Computed values

the CoSn2 (101)/MgAl2C2 (10-11) interface, lattice match 2 was studied in r2SCAN+rVV10 with HSE06 band edges (remark: this method failed a lab check: a barrier's change between two metals on one substrate), where its n-type barrier height equals 1.54 eV and its p-type barrier height equals 0.983 eV.

In (101) on top of NdGa2 (10-11) was studied in r2SCAN+rVV10, where its ideal work of separation equals 1.64 J m⁻², its shortest distance across the interface equals 2.70 Å and its contact potential difference equals 0.141 eV.

the Ge2Sb2Te5 (0001)/SnSb2Te4 (0001) heterojunction was studied in r2SCAN+rVV10 with HSE06 band edges, where its barrier height for holes going from Ge2Sb2Te5 to SnSb2Te4 equals 0.0340 eV and its barrier height for electrons going from SnSb2Te4 to Ge2Sb2Te5 equals 0.149 eV.

Within r2SCAN+rVV10, Fm-3m NdTe(100) on Fm-3m TiN(100) is found to have an ideal work of separation of 0.805 J m⁻², a shortest distance across the interface of 2.52 Å and a contact potential difference of 0.270 eV.

Within r2SCAN+rVV10, BaMoO3 (111) on top of Bi2Se3 (0001) is found to have a shortest distance across the interface of 2.45 Å and an interface dipole Δ of -0.720 eV.

Within r2SCAN+rVV10, KMnF3 (100) on top of BiOI (001) is found to have an ideal work of separation of 0.351 J m⁻², a shortest distance across the interface of 2.96 Å and an interface dipole Δ of -0.585 eV.

P21/c TaON(100) on P3221 SiO2(10-10) was studied in r2SCAN+rVV10 with HSE06 band edges, where its barrier height for holes going from TaON to SiO2 equals 2.09 eV.

Within HSE06+SOC, an AlAsP (25% P)/In0.125Al0.625Ga0.25P heterostructure grown on GaAs(001) is found to have a barrier height for electrons going from AlAs0.75P0.25 to In0.125Al0.625Ga0.25P of -0.0715 eV, a barrier height for holes going from AlAs0.75P0.25 to In0.125Al0.625Ga0.25P of 0.0520 eV, a computed band gap Eg of AlAs0.75P0.25 of 1.94 eV and a computed band gap Eg of In0.125Al0.625Ga0.25P of 1.92 eV.

Within r2SCAN, the amorphous Ge0.7Si0.3O2/GaN heterojunction (remark: a learned potential made the glass) is found to have a volumetric mass density of the gate dielectric of 3.10 g cm⁻³ and an ion-clamped dielectric constant of the insulator of 2.36.

F-43m GaP(110) on Fm-3m CaF2(110), fit 4 was studied in r2SCAN+rVV10 with HSE06 band edges, where its barrier height for holes going from GaP to CaF2 equals 5.35 eV and its barrier height for electrons going from CaF2 to GaP equals -1.93 eV.

LuPd (110) on top of RuSi (110) was studied in r2SCAN+rVV10 (remark: this method failed a lab check: work of separation), where its ideal work of separation equals 3.62 J m⁻².

Within HSE06+SOC, an AlPSb (75% Sb)/GaAsSb (50% Sb) heterostructure grown on InP(001) is found to have a barrier height for electrons going from AlP0.25Sb0.75 to GaAs0.5Sb0.5 of -0.293 eV, a barrier height for holes going from AlP0.25Sb0.75 to GaAs0.5Sb0.5 of -0.243 eV, a computed band gap Eg of AlP0.25Sb0.75 of 1.28 eV and a computed band gap Eg of GaAs0.5Sb0.5 of 0.741 eV.

the AgCd2GaS4 (110)/ZnO (0001)A heterojunction, lattice match 2 was studied in r2SCAN+rVV10 with HSE06 band edges, where its barrier height for holes going from AgCd2GaS4 to ZnO equals 0.887 eV and its barrier height for electrons going from ZnO to AgCd2GaS4 equals 0.592 eV.

Within r2SCAN+rVV10, Pt2Te3 (0001) on top of α-W (110) is found to have an ideal work of separation of 1.95 J m⁻², a shortest distance across the interface of 2.69 Å and a contact potential difference of -0.286 eV.

Within r2SCAN+rVV10, GeSb2Te4 (0001) on top of YNbO4 (010) is found to have an ideal work of separation of 0.317 J m⁻², a shortest distance across the interface of 3.21 Å and an interface dipole Δ of -0.226 eV.

InN (10-10) on top of Sm2O2S (0001) was studied in r2SCAN+rVV10, where its ideal work of separation equals 1.36 J m⁻², its shortest distance across the interface equals 2.21 Å and its interface dipole Δ equals 0.814 eV.

Pd2B in Pnnm was studied in r2SCAN, where its formation energy equals -0.28 eV per atom.

NdS (100) on top of V (100) was studied in r2SCAN+rVV10, where its ideal work of separation equals 1.95 J m⁻², its shortest distance across the interface equals 2.49 Å and its contact potential difference equals -1.43 eV.

Within r2SCAN+rVV10, Ta2O5 (100) on top of AgAlS2 (103) is found to have an ideal work of separation of 1.30 J m⁻², a shortest distance across the interface of 1.76 Å and an interface dipole Δ of -1.44 eV.

Within r2SCAN+rVV10 with HSE06 band edges, the WP2 (021)/MgH2 (110) interface (remark: this method failed a lab check: a barrier's change between two metals on one substrate) is found to have an n-type barrier height of 1.22 eV and a p-type barrier height of 3.66 eV.

Pna21 MgGeN2(120) on Cmcm KCuO2(010), fit 2 was studied in r2SCAN+rVV10, where its ideal work of separation equals 0.463 J m⁻², its shortest distance across the interface equals 2.21 Å and its interface dipole Δ equals 2.11 eV.

Within r2SCAN+rVV10 with HSE06 band edges, Pnma NiSi(111) on P-4m2 InGaP2(100) [zincblende (110)], fit 2 (remark: this method failed a lab check: a barrier's change between two metals on one substrate) is found to have an n-type barrier height of 1.08 eV and a p-type barrier height of 0.696 eV.

Within r2SCAN+rVV10, YSi (111) on top of AgInO2 (01-12) (remark: this method failed a lab check: work of separation) is found to have an ideal work of separation of 2.01 J m⁻².

tetragonal NiSb2O6 in P42/mnm (partner: Al(001), face: (1 1 0)) was studied in r2SCAN, where its W_adh with Al(001) (DFT, r²SCAN) equals 1.93 J m⁻², its wetting ratio with the aluminum (001) surface calculated using the r²SCAN meta-GGA equals 0.90 and its specific interfacial energy in contact with aluminum (001) using the r2SCAN functional equals 0.50 J m⁻².

NbPd on amorphous ZrO2 was studied in r2SCAN (remark: a learned potential made the glass; this method failed a lab check: effective work function on HfO₂), where its effective work function equals 4.07 eV.

Within r2SCAN+rVV10 with HSE06 band edges, the BaO (100)/BaAgP (10-10) heterojunction is found to have a barrier height for holes going from BaO to BaAgP of -2.14 eV and a barrier height for electrons going from BaAgP to BaO of 0.349 eV.

Within r2SCAN+rVV10, NbSe2 (0001) on top of Ge2Sb2Te5 (0001) is found to have a shortest distance across the interface of 3.43 Å and an interface dipole Δ of 1.01 eV.

NiSi/InAlP2 (001) was studied in r2SCAN with HSE06 band edges (remark: this method failed a lab check: a barrier's change between two contacts on one III–V crystal; this method failed a lab check: a barrier's change between two nitrides or other such compounds on Si or Ge), where its n-type barrier height equals 1.02 eV and its p-type barrier height equals 1.21 eV.

Within r2SCAN+rVV10, NbSe2 (0001) on top of Cu (100), lattice match 3 is found to have an ideal work of separation of 1.61 J m⁻², a shortest distance across the interface of 2.38 Å and a contact potential difference of 1.21 eV.

the BaF2 (110)/GaSb (110) heterojunction was studied in r2SCAN+rVV10 with HSE06 band edges, where its barrier height for holes going from BaF2 to GaSb equals -6.36 eV and its barrier height for electrons going from GaSb to BaF2 equals 1.86 eV.

Within r2SCAN+rVV10 with HSE06 band edges, the Cs2O (10-14)/SiGe (110) heterojunction, lattice match 2 is found to have a barrier height for holes going from Cs2O to SiGe of -0.392 eV and a barrier height for electrons going from SiGe to Cs2O of 0.867 eV.

Within r2SCAN+rVV10, monoclinic ZnH4C4O4 in C2/c is found to have an atomic volume of 9.4 Å³/atom. In the lab, it shows a volume of 10.05 Å³/atom (125 K, diffraction).